Calculated properties

Q: What does AM05 give for LaCu2Al3 (#191)?
A: The N(E) within ~0.2 eV of E_F is 0.298 states/eV per atom, the polycrystalline shear modulus in the Voigt-Reuss-Hill approximation is 65.19 GPa, the modulus of elasticity (Hill average) is 160.3 GPa, the single-crystal elastic constant C11 is 163.7 GPa, the single-crystal elastic constant C12 is 57.68 GPa and the single-crystal elastic constant C13 is 61.76 GPa.

Task: estimate the HSE06 result for CsZn4BiAs2 (#123) (at p = 1 GPa) (remark: doubtful).
Answer: calculated direct band gap 0.213 eV

Task: estimate the PET-OMat-S (machine-learned potential) result for V4CuZn (#123).
Answer: E_f 0.02 eV/atom

Q: What does PBEsol give for K4Pd2S5O (#8)?
A: The calculated bandgap is 0.55 eV.

Task: estimate the HSE06 result for Ti5WAu2 (#115).
Answer: E_f -0.25 eV/atom

Task: estimate the optB88-vdW result for K4CdAs2 (#166) (at p = 4 GPa).
Answer: effective mass of electrons 0.25 m_e

Q: What does MACE-MPA-0 (machine-learned potential) give for BaGa4 (#139)?
A: The volume per atom is 23.2 Å³/atom.
Experiment gives it a volume of 22.48 Å³/atom (diffraction).

Q: What does PET-OMat-S (machine-learned potential) give for V9Ti2Re (#65) (+3% biaxial strain parallel to (010))?
A: The volume per atom is 14.3 Å³/atom.

Task: estimate the r²SCAN result for BaZrRhAl (F-43m).
Answer: theoretical density 7.110 g/cc, average nearest-neighbor distance 3.007 Å, unit-cell parameter a 6.944 Å and average distance from the Ba site to its 8 nearest neighbors 3.007 Å

Q: What does PET-OMat-S+D3(BJ) (machine-learned potential) give for ordered Sc0.5Al0.5N (#115)?
A: The volume per atom is 12.3 Å³/atom.

Q: What does MACE-MPA-0 (machine-learned potential) give for HfTa3Ti6Ir2 (#160)?
A: The volume per atom is 17.1 Å³/atom.

Q: What does r²SCAN give for ZrNbRu2 (#225)?
A: The volume per atom is 16.5 Å³/atom.